Simulation summary

When SnSi3CGe3 [Cm] is calculated with HSE06@PBE (remark: doubtful: the step to a band edge, which was taken from another method's bands, may not hold here), the calculated bandgap energy is 0.4 eV.

When Nb4C3 [R-3m] (-0.5% uniaxial strain along [11-20]) is calculated with MEAM (force field) (remark: doubtful: the cells may differ in a second way, such as a distortion that only some of them made, so their differences needn't come from the stated change), the average volume per atom is 13 Å3/atom.

We ran DFT (PBE) on ZrNbCN [P4mm] (ordered, space group P4mm, 17% unlike pairs) and found that its cell length a is 3.220 Å, its cell length c is 18.18 Å, its volumetric mass density is 7.407 g/cm³ and its mean nearest-neighbour (NN) spacing is 2.248 Å.

When LaTaO4 [P2/c] is calculated with r2SCAN meta-GGA, the directionally averaged hole effective mass (harmonic mean) is 1.889 m0.

We ran r2SCAN meta-GGA on ZrSi2-type HfGe2 (under biaxial strain of +0.5% in the (001) plane) and found that its mean density of states in a window of roughly ±0.2 eV centred on EF is 0.267 states/eV per atom, its E_strain is 0.624 meV atom⁻¹ and its mean in-plane stress σ∥ (positive = tensile) is 1.172 GPa.

We ran GW (G₀W₀@PBE) on ordered In0.5Al0.5N [P3m1] (external pressure of 5 GPa) and found that its calculated minimum vertical band gap is 2.027 eV. In the lab, In0.5Al0.5N (alloy, wurtzite, P63mc) shows an optical gap of 2.56 eV (film, sputtered on sapphire, degenerate n-type 10^20-10^21 cm-3, Burstein-Moss shifted).

When WZ GaAs (+1.2% uniaxial deformation along [0001]) is calculated with GFN1-xTB (tight binding), the average volume per atom is 24 Å3/atom. In experiments on unstrained GaAs (F-43m), the volume is 22.59 Å³/atom (diffraction).

When CuAl3 [R-3m] is calculated with DFT (PBEsol) (remark: doubtful), the mean density of states in a window of roughly ±0.2 eV centred on EF is 0.360 states/eV per atom.